With DFT (r2SCAN), we obtain for Hf7O15Pb (P2_1) a weighted surface energy γ̄ (Wulff shape) of 0.75 J/m2, a largest {hkl} Wulff area fraction of 63 % and a particle flatness (Wulff model) of 3.19.
With r²SCAN+U, we obtain for In3Mn3O12SbTi (R3) a volume of 12.3 Å³/atom.
With DFT (r2SCAN), we obtain for a (40-1) slab of Cu4Mg4NiO9 (C2/m) a surface energy γ of 0.86 J/m2.
Calculations on InIrMg2O8Te (C2) with DFT (r2SCAN) yield a formation energy per atom of -1.73 eV/atom.
Experimentally, SSeZr (alloy, P-3m1) has a band gap of 1.32 eV (optical absorption). With r²SCAN+rVV10, we obtain for SSeZr (P-31m) a theoretical band gap of 0.76 eV.
Calculations on RuTa3 (Pm-3n) with DFT (r2SCAN) yield a total magnetic moment per atom of 0.00 μB per atom.
Calculations on Al2CuN4P (Pmn2_1) with DD-r²SCANH with spin-orbit coupling yield a DD-r2SCANH minimum direct gap minus fundamental gap of 0.25 eV.
With hybrid DFT (HSE06), we obtain for NaNiO6Si2 (C2/c) a theoretical band gap of 1.17 eV.